crystal	symmetry	case	functional	remark	result	observed
Cu₇Co₃	#12	-	PET-OMat-S (machine-learned potential)	-	shear modulus (VRH average) 54.64 GPa; E_Hill 146.4 GPa; VRH Poisson's ratio 0.339; aggregate compressional wave velocity V_P 5.022 km/s; shear sound speed (polycrystalline) 2.477 km/s; θ_D from the mean sound velocity 365.8 K	-
Sc2MnCuGa4	Amm2	-	v2-sregTM	-	DOS within ~0.2 eV of E_F 0.530 states/eV per atom; degree of spin polarisation around E_F -44.05 %; largest atomic spin magnetic moment 2.680 μB	-
Mg5Be2Se3Te4	R3m	-	PET-OMat-S+D3(BJ) (machine-learned potential)	-	shear modulus (VRH average) 15.23 GPa; E_Hill 41.22 GPa; second-order elastic constant C11 71.38 GPa; second-order elastic constant C12 33.11 GPa; second-order elastic constant C13 30.42 GPa; second-order elastic constant C33 92.01 GPa	-
Te₄As₃PS₂	#8	-	rVV10	-	volume 26.8 Å3/atom	-
GaAl₃Se₆	#8	under biaxial strain of +3% in the (001) plane, other dimensions fixed	HSE	-	computed direct band gap 3.032 eV; direction-averaged hole mass m_h (harmonic mean) 0.658 m0; energy difference ΔE with respect to the unstrained lattice 9.973 meV/atom; average in-plane normal stress (+ tensile, − compressive) 1.888 GPa	-
La₅As₄P	#166	-	GGA-PBEsol	-	DOS within ~0.2 eV of E_F 0.132 states/eV per atom	-
VTiS₂Se₂	#187	-	rVV10	-	DOS within ~0.2 eV of E_F 0.419 states/eV per atom; degree of spin polarisation around E_F -52.24 %; shear modulus (VRH average) 18.73 GPa; E_Hill 49.28 GPa; second-order elastic constant C11 127.8 GPa; second-order elastic constant C12 45.56 GPa	-
FeMoB₂	#62	-	PET-OMat-S (machine-learned potential)	-	volume 9.2 Å3/atom	-
zinc blende magnesium telluride	-	-	r2SCAN-L	-	computed band gap 2.91 eV	band gap 3.5 eV (quoted in the Experimental column of Table 1)
CrAuS₂	#13	-	GGA-PBEsol	not the ground state	mean distance d_avg of the 6 nearest atoms from the Cr site 2.369 Å	-
IrCo6Ni5	Cmmm	+3% uniaxial strain along [001]	r²SCAN	-	volume 11.2 Å3/atom	-
Pb₂TeSe	#99	-	GGA-PBEsol	-	volume 29.5 Å3/atom	-
InFe₂	#164	-	HSE	-	magnetization M 1.86 μ_B/atom	-
beta-indium(II) selenide	#194	under +3.6% shear between [11̄00] and [112̄0]	evGW@r2SCAN	-	computed direct band gap 1.541 eV	InSe (P63/mmc): band gap 1.34 eV (as the energy of the lowest free exciton, at 17 K, by optical absorption, on a single crystal)
Sn₃GaIn₂Ag₂	#21	-	v2-sregTM	doubtful	DOS within ~0.2 eV of E_F 0.347 states/eV per atom	-
Cu₅Co₂	#166	-	optPBE-vdW	-	formation energy 0.03 eV/atom	-